Calculated properties

## GdAgO (space group P4/nmm, No. 129)
MACE-MPA-0 (machine-learned potential) results
V/N: 19.4 Å3/atom

## Pt₆InGe (space group I-42m, No. 121)
r2SCAN results
V/N: 15.8 Å3/atom

## LaZnSi (space group P-6m2, No. 187), +2% biaxial strain parallel to (0001)
r2SCAN results
V/N: 23.2 Å3/atom

## LuScZnIn (space group I4/mmm), -1.5% biaxial strain in the (110) plane
r2SCAN results
V/N: 21.2 Å3/atom

## In₄As₃Bi (space group P-43m, No. 215)
revTPSS results
V/N: 30.9 Å3/atom

## CaPdNiP₂ (space group F222, No. 22)
r²SCAN+rVV10 results
V/N: 15.3 Å3/atom

## Ta₃As (space group Pm-3n, No. 223)
BEEF-vdW results
V/N: 17.2 Å3/atom
observed: Ta3As (C2/c): volume 17.00 Å³/atom (diffraction)

## HgTl (space group Pm-3m, No. 221)
r2SCAN results
V/N: 28.2 Å3/atom
observed: volume 25.64 Å³/atom (diffraction)

## AuGa₂ (space group Ibam, No. 72)
r2SCAN results
V/N: 17.9 Å3/atom
observed: AuGa2 (Fm-3m): volume 18.57 Å³/atom (diffraction)

## PF3 (space group Ama2), at 2 GPa
SCAN+rVV10 results
remark: doubtful: the pseudopotential, basis or grid may have caused an error
V/N: 13.9 Å3/atom

## zircon-type ScVO4 (space group I41/amd), at 2 GPa
MACE-MPA-0 (machine-learned potential) results
V/N: 12.1 Å3/atom
observed: ScVO4 (I41/amd) at ambient pressure: volume 11.79 Å³/atom (296 K, diffraction)

## NiSn (space group P6₃/mmc, No. 194)
PET-OMat-S (machine-learned potential) results
V/N: 17.4 Å3/atom
observed: volume 18.18 Å³/atom (diffraction)

## AgNiAu₃Sn (space group R3m, No. 160)
HSE06 results
V/N: 18.2 Å3/atom

## YCuMnGe2 (space group I-4m2), +1.5% uniaxial strain along [110]
r2SCAN results
V/N: 17.6 Å3/atom

## Ti₃S₃Se₂Te (space group R3, No. 146)
rVV10 results
V/N: 22.2 Å3/atom

## Ga₄NAs₂Bi (space group I-42m, No. 121)
HSE06 results
V/N: 20.9 Å3/atom